DFT results

| crystal | space group | system | functional | remark | result | measured |
|---|---|---|---|---|---|---|
| monoclinic AlGa2P3 | Cc, no. 9 | under uniaxial strain of +2.25% in the [001] direction | GFN1-xTB (tight binding) | - | mean atomic volume 22.4 Å³ per atom | - |
| orthorhombic ZnSnN2 | Pna21 | - | PBE | - | mean atomic volume 13.8 Å³ per atom | - |
| trigonal Zr2HfPb3S9 | P3m1, no. 156 | - | PBEsol | - | CBM effective mass 1.10 mₑ | - |
| B1 VC | - | - | PBEsol | - | density of states within about 0.2 eV of the Fermi energy 0.541 states/eV per atom; average vF 4.818 10⁵ m/s | - |
| rhombohedral NiO | R-3m, no. 166 | - | PBE | - | G_Hill 75.91 GPa; VRH-averaged elastic modulus E 201.6 GPa; second-order elastic constant C11 292.7 GPa; second-order elastic constant C12 140.6 GPa; second-order elastic constant C13 154.8 GPa; second-order elastic constant C33 270.7 GPa | shear modulus 90.5 GPa (trigonal, single crystal, 296 K, Hill average from single-crystal constants, ultrasonic pulse), Young's modulus 231.9 GPa (single crystal, 298 K, Voigt-Reuss-Hill average of measured pseudocubic elastic constants) |
| hcp Mg | - | at a pressure of 3 GPa | PBE | doubtful | density of states within about 0.2 eV of the Fermi energy 0.348 states/eV per atom | - |
| Al6TeS2Se3 | - | sheet | PBE | doubtful | electron affinity 3.77 eV | - |
| cubic TiHfMgBaO6 | F-43m, no. 216 | - | GW (G0W0 from PBE) | - | calculated bandgap 2.28 eV | - |